Computed values

Calculations on Tl2PbBr4 (I-42d) with DFT (PBEsol) yield a heat of formation of -0.82 eV per atom.

Calculations on RbCuMn3S4 (Ima2) with DFT (PBE) yield a largest site-resolved magnetic moment of 3.63 μ_B, a saturation magnetization of 0.00 T and a magnetic energy difference ΔE = E_other − EFM (lowest-energy other order) of -595 meV per magnetic atom.

With r2SCAN meta-GGA, we obtain for Ba3Fe2RuO9 (P-3m1) an atomic volume of 12.7 Å³/atom.

With HSEsol, we obtain for Cs2PtBrCl4 (P4/mmm) an atomic volume of 34.2 Å³/atom.

Calculations on CoMnSe2 (I-42d) with DFT (PBEsol) yield a heat of formation of -0.13 eV per atom.

Calculations on HfSe3 (P2_1/m) with r2SCAN+D3 yield a mass density of 7.32 g cm⁻³ and a decomposition energy (negative if stable) of -13 meV atom⁻¹.

Calculations on KLa2Cl5 (I4/mcm) with r2SCAN meta-GGA yield a calculated bandgap energy of 0.33 eV.

With r2SCAN+rVV10, we obtain for Ta2Pb15S3 (P-6m2) a heat of formation of -0.29 eV per atom.

With DD-r2SCANH, we obtain for NaV3O6(SO4)2 (R32) a minimum direct energy gap less the fundamental gap with the dielectric-dependent hybrid DD-r²SCANH of 0.13 eV.

With r2SCAN+U+rVV10, we obtain for LiMnVI6 (P312) a calculated bandgap energy of 0.29 eV.

Calculations on WReB2 (Amm2) (no spin) with r2SCAN meta-GGA yield a compression modulus of 364 GPa.

Calculations on KAlSi3O8 (Cm) with r2SCAN0 yield a calculated bandgap energy of 8.03 eV.

Calculations on ordered SrTe0.5S0.5 (R-3m) with HSE06 hybrid DFT yield a calculated bandgap energy of 2.35 eV.

With r2SCAN with spin-orbit coupling, we obtain for K3TeF (Pm-3m) a valley splitting energy at the top of the valence band with the r2SCAN meta-GGA of 0.000 meV.

With r2SCAN meta-GGA, we obtain for U2As3Se (P4mm) a calculated bandgap energy of 0.00 eV.

Calculations on HAsOBr2 (P-1) with rev-vdW-DF2 yield an atomic volume of 23.5 Å³/atom.

With HSE06 hybrid DFT, we obtain for GaGeTe2 (P3m1) a calculated bandgap energy of 0.09 eV.

Calculations on NdTcB2O8 (P1) with r2SCAN+rVV10 yield a compression modulus of 39 GPa.

Calculations on LiFeH2 (R-3m) with r2SCAN meta-GGA yield a mass density of 3.53 g cm⁻³, a cohesive energy per atom of 2.50 eV per atom and a DOS(EF) of 0.02 per eV per atom.

Calculations on LiY4Sn4 (P2_1/c) with DFT (PBE) yield a net magnetization of 0.00 μB/atom.

With r2SCAN meta-GGA, we obtain for Zr2Pt3Al (R-3m) an atomic volume of 17.1 Å³/atom.

With HSE06 hybrid DFT, we obtain for K2Ag4Se3 (C2/m) a heat of formation of -0.62 eV per atom.

With DFT (PBE), we obtain for Cu4TiS4 (Cm) a net magnetization of 0.00 μB/atom.

Experiment gives EuPtGe (P213) a volume of 23.38 Å³/atom (diffraction). Calculations on EuPtGe (P2_13) with r2SCAN meta-GGA yield an atomic volume of 23.2 Å³/atom.